Simulation summary

Cs3CuO3 [P-1] (temperature: 300) was studied in Boltzmann equation in r2SCAN+U, where its r2SCAN+U direction-averaged lattice thermal conductivity κ_L at room temperature equals 0.81 W/(m K), its lattice thermal conductivity along the least conductive direction at room temperature (BTE, r2SCAN+U) equals 0.49 W/(m K), its κ_lat anisotropy ratio (max/min) at room temperature from BTE calculations using r2SCAN with a Hubbard U correction equals 2.28, its mean phonon Γ/ω at room temperature (r2SCAN+U BTE) equals 5.00 % and its relative contribution of phonon coherences to the lattice thermal conductivity at room temperature (BTE, r2SCAN+U) equals 24.00 %.
Re4Os2Ir [No. 11] was studied in r²SCAN, where its E_f equals -0.2 eV/atom.
Within r2SCAN+rVV10, HgZn2Te2I2 [P-4m2] is found to have an E_f of -0.5 eV/atom.
Within HSE06, delafossite CuScO2 [No. 166] is found to have a calculated band gap of 3.6 eV. When CuScO2 (R-3m) is measured, the optical gap is 3.88 eV (3-layer polytype, powder, UV-vis absorption spectra).
Ni4VO5 [No. 87] was studied in r2SCAN+U, where its shear modulus μ equals 103 GPa and its Young's modulus equals 264 GPa.
The (110) surface of Sr2NbO4 [I4/mmm] was studied in r2SCAN+rVV10, where its work function equals 3.1 eV.
RaIn4Se7 [No. 31] (temperature: 300) was studied in r²SCAN, where its highest principal lattice thermal conductivity (LTC) at room temperature from an r2SCAN phonon BTE calculation equals 0.43 W/(m K), its κ_L (avg., isotopically pure, 300 K, r2SCAN-BTE) equals 0.39 W/(m K), its relative weight of four-phonon processes in the scattering of heat-conducting phonons at room temperature (r2SCAN Boltzmann transport) equals 20.1 %, its cutoff MFP giving half of the total lattice thermal conductivity at room temperature by the BTE with the r2SCAN meta-GGA equals 6.3 nm, its lattice thermal conductivity along the a axis at room temperature from the Boltzmann transport equation with r2SCAN equals 0.31 W/(m K) and its r2SCAN lattice thermal conductivity κ_L in the b direction at room temperature from the phonon Boltzmann equation equals 0.42 W/(m K).
Within Meep, on r2SCAN with the gap of HSE06, CaDyTiNbO4N2 [No. 7] is found to have a polarization extinction ratio (PER) of the wire grid at 193 nm of 35.1 dB.
Within r²SCAN, AlSn6O8 [No. 216] is found to have an atomic volume of 18 Å3/atom.
ZnGe4Se5 [R3m] was studied in the RPA on the rivals' mixture (on r2SCAN's orbitals), where its RPA energy with respect to decomposition products equals 78 meV/atom.
B1 CaPo was studied in r2SCAN+rVV10, where its shear modulus μ equals 24 GPa and its Young's modulus equals 59 GPa.
ZnGa2SnP4 [No. 82] (temperature: 300, grain: 20) was studied in r²SCAN, where its c-axis lattice thermal conductivity at room temperature from the Boltzmann transport equation with r2SCAN equals 46.84 W/(m K).
Cs2CuVTe3S [No. 29] was studied in r²SCAN, where its bulk modulus B equals 14 GPa.
Zn4SiO6 [I-42d] was studied in HSE06, where its calculated band gap equals 3.8 eV.
BeGa2O4 [Pnma] was studied in HSE06, where its calculated band gap equals 4.8 eV.
The (130) face of Sc7SiS5 [No. 63] was studied in r²SCAN, where its surface energy per unit area equals 0.8 J/m^2.
The (11-22) face of CrThAsO6 [No. 163] was studied in r2SCAN+U, where its surface energy per unit area equals 1.4 J/m^2.
Within HSE06, PbMgSc4S8 [No. 216] is found to have a net spin moment of 0.0 Bohr magnetons per atom.
Within r2SCAN+rVV10, the (01-12) face of Ag3Au3Ge10P12 [No. 160] (remark: may be polar) is found to have a surface energy per unit area of 1.0 J/m^2.
PtS [No. 180] was studied in r²SCAN, where its atomic volume equals 17 Å3/atom. In experiments on PtS (P42/mmc), the volume is 18.36 Å³/atom (diffraction).
CaHg3BrF [No. 129] was studied in r²SCAN, where its shear modulus μ equals 10 GPa and its Young's modulus equals 24 GPa.
HgBeSe2 [No. 122] was studied in r2SCAN+rVV10, where its atomic volume equals 22 Å3/atom.
Within r2SCAN+rVV10, Ba4PdAs2 [No. 122] is found to have a net spin moment of 0.0 Bohr magnetons per atom.
Within r2SCAN+rVV10, TlInSe2 [No. 166] is found to have an E_f of -0.6 eV/atom.
RbK2CoV2O8 [No. 12] was studied in HSE06, where its calculated smallest direct gap equals 2.63 eV and its calculated band gap with SOC equals 2.58 eV.
TaV2O6(PO4) [No. 85] (temperature: 300, mass of: Ta, mass: 92.9) was studied in Boltzmann equation in r2SCAN+U, with Ta's mass set to 92.9, where its coherence fraction κ_C/κ_L at room temperature (r2SCAN+U, BTE, one element's mass changed) equals 12.70 %, its ratio of four-phonon to total scattering for heat-transporting modes at room temperature in an r2SCAN+U BTE calculation with the mass of one atomic species altered equals 10.5 %, its Λ_50 at room temperature (phonon BTE, r2SCAN+U, mass of one element changed) equals 20.9 nm, its a-axis lattice thermal conductivity at room temperature (BTE, r2SCAN+U, atomic mass of one element modified) equals 5.72 W/(m K), its r2SCAN+U phonon thermal conductivity in the b direction at room temperature from the Boltzmann transport equation with one element's atomic mass changed equals 5.72 W/(m K) and its κ_ph ∥ c (300 K, phonon BTE, r2SCAN+U, mass of one atomic species changed) equals 2.01 W/(m K).
RbNaNb2Se4 [No. 164] (start: r²SCAN, carriers: electrons) was studied in G0W0@r2SCAN, where its smallest principal electron effective mass (G₀W₀) equals 0.57 m_e, its maximum eigenvalue of the G0W0 electron effective mass tensor equals 1.33 m_e, its assured electron DOS mass m_de from one-shot GW equals 2.90 m_e, its G0W0 Fermi surface complexity factor for electrons equals 8.1 and its assured n-type complexity factor calculated with G0W0 equals 6.9.
NaSc2Se3 [No. 164] was studied in r²SCAN, where its shear modulus μ equals 37 GPa and its Young's modulus equals 91 GPa.
Within vdW-DF3-opt2, beta-MoTe2 is found to have a net spin moment of 0.0 Bohr magnetons per atom.
Sc4MgO [No. 15] was studied in r²SCAN, where its E_f equals -1.0 eV/atom.
B3As2P [No. 119] was studied in HSE06, where its calculated band gap equals 1.7 eV.
La3Ga2Al3O12 [No. 142] was studied in r²SCAN, where its bulk modulus B equals 168 GPa.